Simulation summary

crystal & symmetry & case & theory & remark & result & observed \\
\hline
YAu & Cmcm & - & r²SCAN & - & average volume per atom 23.8 Å^3/atom & YAu (Pm-3m): volume = 22.54 Å³/atom (diffraction) \\
CuB2O4 & I-42d & - & r²SCAN & the magnetic order is undecided & net magnetic moment μ 0.10 μB/atom & - \\
CsLa2CuSe4 & Cmcm & - & the study of doping limits (r²SCAN+rVV10, against HSE06's band edges) & - & n-type Fermi-level limit below E_C 0.17 eV; lowest Fermi level attainable by p-type doping, referenced to the VBM -0.02 eV; lower of the n-type and p-type doping limits -0.02 eV & - \\
Ba2Nb5O9 & P4/mmm & (0 0 1) facet & RPBE & on the BaO side of (001), N next to Ba, H to Ba and O & DFT-RPBE NH3 dissociation barrier starting from the gas-phase molecule 0.19 eV; RPBE energy barrier for NH3 dissociation from the molecularly adsorbed state 0.68 eV; RPBE energy of the NH3 dissociation transition state relative to the gas-phase molecule and clean surface 0.19 eV & - \\
BiSnSe2Br & Pnma & - & HSE & - & calculated band gap 1.37 eV & - \\
TaNb6In & Pm-3 & (3 2 1) facet & r²SCAN & - & surface energy per unit area 2.45 J/m^2 & - \\
TiV2N & P4/nmm & (110) surface & r²SCAN & - & E_vac − E_F 4.11 eV & - \\
BeZnGe2Sb4 & I-42m & - & HSEsol & - & theoretical density 5.63 g/cm3; E_compound − E_competing phases 27 meV per atom & - \\
Ti3PdZn2 & P4mm & - & GGA-PBEsol & - & bulk elastic modulus 139 GPa & - \\
MgAg3Sn & Cmcm & (1 5 1) facet & r²SCAN & - & ΔE_ads(H2O) at the r²SCAN level -0.71 eV; ΔE_ads(NH3) at the r²SCAN level -0.88 eV; r2SCAN adsorption energy difference (H2O minus NH3) 0.173 eV & - \\
Nb6ReAu & Pm-3 & (2 1 0) facet & r²SCAN & - & surface energy per unit area 2.62 J/m^2 & - \\
Er2OS2 & P2_1/c & - & HSE & 4f levels left out & calculated minimum direct band gap 3.73 eV; calculated E_gap with SO coupling 3.61 eV & - \\
In2V2O7 & C2/m & (0 1 0) facet & learned potential, on a structure that it relaxed and DFT didn't & - & ΔE_H* (MLFF energy and relaxation, not DFT-relaxed) -0.64 eV; CH3 adsorption energy from a machine learning potential (structure relaxed with that potential, not DFT) 0.21 eV; machine-learning force field (MLFF) ΔE_ads(H) − ΔE_ads(CH3) after MLFF relaxation with no DFT refinement -0.85 eV & - \\
ε-Ag2V4O11 & C2/m & - & HSE & - & calculated minimum direct band gap 2.10 eV; calculated E_gap with SO coupling 1.86 eV & Ag2V4O11 (C2/m): band gap = 2.0 eV (nanostructure, diffuse reflectance) \\
Mn3Co8Si5 & Pm-3m & Sb at infinite dilution & r²SCAN & - & E_sol(Sb_Si) 0.73 eV; heat of solution of antimony on the silicon sublattice at the solubility limit 0.92 eV; ΔV per Sb-for-Si substitution 9.7 Å3 & - \\
SmAlO3 perovskite & - & - & HSE & 4f levels left out & calculated band gap 6.37 eV & - \\